ordered AgBr0.75Cl0.25 (P-43m, cubic) by HSE06+D3(BJ) -> calculated bandgap energy 2.49 eV
SnHfO4 (P2_1/m, monoclinic) by PBE0@PBE -> calculated bandgap energy 5.11 eV
ZnCu3 (R-3m, rhombohedral) by DFT-LDA -> calculated bandgap energy 0.00 eV
hexagonal diamond Si (11-20) (P6_3/mmc, hexagonal), d_slab = 5.7 Å, hydrogen termination by HSE06 hybrid DFT -> calculated bandgap energy 2.95 eV; vs experiment: bulk Si (4-layer polytype, P63/mmc): band gap = 1.2 eV (optical transmission)